Calculated properties

Compound & Symmetry & Case & Theory & Remark & Result & experiment \\
\hline
alpha-titanium & - & -2.4% biaxial strain in the (10-10) plane & vdW-DF & - & density of states within about 0.2 eV of the Fermi level 1.249 states/eV per atom; mean Fermi velocity 2.563 10⁵ m/s; energy relative to the unstrained cell 11.96 meV/atom; mean in-plane stress, positive in tension -4.048 GPa & - \\
InY2 & P63/mmc, #194 & +2.4% uniaxial strain along [1-100] & DFT-LDA & - & density of states within about 0.2 eV of the Fermi level 1.406 states/eV per atom & - \\
Cd2Sr2SiGe & P4mm, #99 & - & r²SCAN & - & density of states within about 0.2 eV of the Fermi level 0.182 states/eV per atom; Drude plasma energy (along c) 0.441 eV & - \\
InCdSb & P63mc & - & OFR2 & doubtful & density of states within about 0.2 eV of the Fermi level 0.506 states/eV per atom & - \\
La2IrTe & R-3m & - & HSE & - & density of states within about 0.2 eV of the Fermi level 0.598 states/eV per atom; mean Fermi velocity 4.406 10⁵ m/s; shear modulus (Hill average) 30.56 GPa; Young's modulus (Hill average) 79.57 GPa; elastic constant C11 107.3 GPa; elastic constant C12 43.46 GPa & - \\
Cu4AgNb & F-43m, #216 & - & DFT-LDA & - & density of states within about 0.2 eV of the Fermi level 0.460 states/eV per atom & - \\
Sn2Pt5 & P4/mmm, #123 & - & r²SCAN & - & density of states within about 0.2 eV of the Fermi level 0.195 states/eV per atom & - \\
MgLu3O & Pm-3m & on the lattice of MgLa3O & DFT-LDA & - & density of states within about 0.2 eV of the Fermi level 0.782 states/eV per atom & - \\
BaPt3Si2 & P6/mmm & - & HSE & - & density of states within about 0.2 eV of the Fermi level 0.484 states/eV per atom & - \\
AgCuZrMg & F-43m, #216 & - & r²SCAN+SOC & - & density of states within about 0.2 eV of the Fermi level 0.455 states/eV per atom; mean Fermi velocity 5.027 10⁵ m/s & - \\
Ti2CSn & R-3m & - & r²SCAN+SOC & - & density of states within about 0.2 eV of the Fermi level 0.565 states/eV per atom; mean Fermi velocity 4.137 10⁵ m/s & - \\
InAg & P63/mmc, #194 & - & r²SCAN & - & density of states within about 0.2 eV of the Fermi level 0.412 states/eV per atom; mean Fermi velocity 10.80 10⁵ m/s; Drude plasma energy (mean over directions) 8.191 eV; Drude plasma energy (in the basal plane) 8.465 eV; Drude plasma energy (along c) 7.613 eV; resistivity times mean free path, ρλ (mean over directions) 9.012 10⁻¹⁶ Ω m² & - \\
In3ZrHf2 & Cmmm, #65 & - & GGA-PBEsol & - & density of states within about 0.2 eV of the Fermi level 0.640 states/eV per atom; shear modulus (Hill average) 56.63 GPa; Young's modulus (Hill average) 144.5 GPa; Poisson's ratio (Hill average) 0.276; longitudinal speed of sound in a polycrystal 4.178 km/s; transverse speed of sound in a polycrystal 2.326 km/s & - \\
MoRbSO6 & P312, #149 & - & LDA+SOC & - & density of states within about 0.2 eV of the Fermi level 0.295 states/eV per atom; largest spin moment on one atom 0.075 μB; largest orbital moment on one atom, in size 0.001 μB & - \\
CrNb3C4 & Pm-3m, #221 & - & LDA (VWN) & - & density of states within about 0.2 eV of the Fermi level 0.421 states/eV per atom; spin polarisation near the Fermi level 12.12 %; largest spin moment on one atom 1.854 μB & - \\
TiW5Si4 & P4/mmm & - & BEEF-vdW & - & density of states within about 0.2 eV of the Fermi level 0.793 states/eV per atom & - \\
HfIn6 & Fm-3m & - & rMS-RPBEl & - & density of states within about 0.2 eV of the Fermi level 0.445 states/eV per atom & - \\
WV3Si2 & Fmm2, #42 & on the lattice of Ta3WSi2 & HSE & - & density of states within about 0.2 eV of the Fermi level 0.619 states/eV per atom & - \\
NiCuV & P-6m2, #187 & on the lattice of VPtNi & r²SCAN & - & density of states within about 0.2 eV of the Fermi level 0.842 states/eV per atom; mean Fermi velocity 3.011 10⁵ m/s; spin polarisation near the Fermi level 18.20 % & - \\
body-centered cubic molybdenum & - & +3% uniaxial strain along [001] & HSE & - & density of states within about 0.2 eV of the Fermi level 0.452 states/eV per atom; mean Fermi velocity 9.491 10⁵ m/s & - \\
NiHf3 & P4/mmm, #123 & - & LDA+SOC & - & density of states within about 0.2 eV of the Fermi level 0.859 states/eV per atom; mean Fermi velocity 3.113 10⁵ m/s & - \\
Ni4W & I4/mmm, #139 & - & GGA-PBEsol & - & density of states within about 0.2 eV of the Fermi level 1.554 states/eV per atom; spin polarisation near the Fermi level -48.36 %; shear modulus (Hill average) 95.74 GPa; Young's modulus (Hill average) 253.7 GPa; elastic constant C11 376.6 GPa; elastic constant C12 157.0 GPa & Ni4W (alloy, Fm-3m): Young's modulus 253 GPa (film, nanoindentation) \\
Ga2Na2S3Se & R3m, #160 & on the lattice of In2Ga2S3Se & DFT-LDA & - & density of states within about 0.2 eV of the Fermi level 0.666 states/eV per atom & - \\
Al4CuIr2Pt & P4mm, #99 & - & GGA-PBEsol & - & density of states within about 0.2 eV of the Fermi level 0.295 states/eV per atom; shear modulus (Hill average) 65.96 GPa; Young's modulus (Hill average) 178.3 GPa; elastic constant C11 236.0 GPa; elastic constant C12 188.0 GPa; elastic constant C13 177.5 GPa & - \\